First-principles data

We ran r²SCAN+U on manganese metagermanate (MnGeO3) in Pbca, No. 61 and found that its volume is 12.3 A^3/atom. Experiment gives it a volume of 12.20 Å³/atom (diffraction).

We ran PBE0 on MnV2O4 in Fd-3m and found that its volume is 11.0 A^3/atom. In the lab, MnV2O4 (Fd-3m) shows a volume of 11.04 Å³/atom (diffraction).

We ran optB86b-vdW on KNb3O8 in Cmcm and found that its volume is 15.1 A^3/atom. When KNb3O8 (Cmcm) is measured, the volume is 14.91 Å³/atom (diffraction).

We ran LDA on Pb2Nb2O3(SeO3)4 in C2/c, No. 15 and found that its volume is 14.8 A^3/atom. Experiment gives Pb2Nb2O3(SeO3)4 (C2/c) a volume of 15.45 Å³/atom (293 K, diffraction).

When half-Heusler HfPdSn in F-43m is calculated with MS2, the volume is 20.6 A^3/atom. Experiment gives HfPdSn (F-43m) a volume of 20.83 Å³/atom (diffraction).

We ran r²SCAN+rVV10 on elemental silver (Ag) and found that its volume is 16.9 A^3/atom. Experimentally, it has a volume of 16.87 Å³/atom (diffraction).

When Na2In2SiS6 in Cc, No. 9 is calculated with revPBE+D3, the volume is 23.7 A^3/atom. In the lab, it shows a volume of 24.43 Å³/atom (293 K, diffraction).

When RuGa2 in Fddd, No. 70 is calculated with r2SCAN, the volume is 14.0 A^3/atom.

When wolframite indium orthotantalate is calculated with r²SCAN0, the volume is 11.9 A^3/atom. In experiments on it, the volume is 11.98 Å³/atom (diffraction).

When Cu2MnAl Heusler alloy in Fm-3m, No. 225 is calculated with r²SCAN0, the volume is 13.5 A^3/atom. In the lab, Cu2MnAl (Fm-3m) shows a volume of 13.17 Å³/atom (diffraction).

We ran vdW-DF3-opt2 on B2 LaAg and found that its volume is 27.0 A^3/atom. When LaAg (Pm-3m) is measured, the volume is 26.58 Å³/atom (diffraction).

We ran vdW-DF3-opt2 on reedmergnerite (NaSi3BO8) and found that its volume is 11.4 A^3/atom. Experiment gives it a volume of 11.33 Å³/atom (diffraction).

When cadmium thiochromite thiospinel is calculated with r²SCAN+rVV10, the volume is 19.2 A^3/atom. Experimentally, CdCr2S4 (Fd-3m) has a volume of 19.05 Å³/atom (diffraction).

We ran PBE on CsGdCdSe3 in Cmcm, No. 63 and found that its volume is 33.4 A^3/atom. As measured, CsGdCdSe3 (Cmcm) has a volume of 31.48 Å³/atom (153 K, diffraction).

We ran vdW-DF2 on cubic BaF2 in Fm-3m and found that its volume is 21.1 A^3/atom. Experimentally, it has a volume of 19.86 Å³/atom (diffraction).

When matlockite-type strontium fluoride chloride in P4/nmm, No. 129 is calculated with HSEsol, the volume is 19.1 A^3/atom. Measurements on it find a volume of 19.74 Å³/atom (diffraction).

When HfPtSn in F-43m is calculated with B3LYP, the volume is 22.0 A^3/atom. Experimentally, it has a volume of 20.94 Å³/atom (diffraction).

We ran revPBE on cubic Laves phase LaAl2 in Fd-3m and found that its volume is 22.9 A^3/atom.

We ran optB88-vdW on T′-Nd2CuO4 in I4/mmm and found that its volume is 13.8 A^3/atom. When it is measured, the volume is 13.45 Å³/atom (20 K, diffraction).

We ran optB88-vdW on C54-titanium disilicide and found that its volume is 14.4 A^3/atom. In the lab, it shows a volume of 14.14 Å³/atom (diffraction).

We ran revPBE+D3 on Cd4As2Br3 in Pa-3, No. 205 and found that its volume is 27.4 A^3/atom. As measured, it has a volume of 27.95 Å³/atom (150 K, diffraction).

We ran r2SCAN on LaPdBi in F-43m and found that its volume is 27.7 A^3/atom.

We ran revPBE+D3 on Fe3Al in Fm-3m and found that its volume is 11.4 A^3/atom.

When trigonal dilithium hexafluorozirconate is calculated with B3LYP, the volume is 11.3 A^3/atom. In the lab, it shows a volume of 11.09 Å³/atom (diffraction).

We ran RPBE on Li2SO4·H2O in P2_1, No. 4 and found that its volume is 11.6 A^3/atom. When it is measured, the volume is 10.33 Å³/atom (diffraction).

When CrS in C2/c is calculated with r²SCAN0, the volume is 17.6 A^3/atom. Measurements on CrS (P63/mmc) find a volume of 14.81 Å³/atom (diffraction).

When skutterudite rhodium triantimonide is calculated with HSEsol, the volume is 24.2 A^3/atom. In experiments on it, the volume is 24.59 Å³/atom (diffraction).

We ran r²SCAN+rVV10 on beryllium (Be) in P6_3/mmc, No. 194 and found that its volume is 7.9 A^3/atom. Experiment gives Be (P63/mmc) a volume of 8.11 Å³/atom (diffraction).

When PbBi2S4 in Pnma, No. 62 is calculated with PBEsol, at 300 K with vibrations, on the crystal relaxed again in that, the volume is 24.8 A^3/atom. As measured, it has a volume of 25.19 Å³/atom (diffraction).

We ran PBE0 on MgCu2-type ZrFe2 and found that its volume is 15.7 A^3/atom. Experiment gives it a volume of 14.83 Å³/atom (diffraction).

When α-tungsten(VI) chloride is calculated with HSEsol, the volume is 28.4 A^3/atom. As measured, WCl6 (R-3) has a volume of 25.50 Å³/atom (diffraction).

We ran HSE06 on Ti2AlC MAX phase and found that its volume is 13.7 A^3/atom.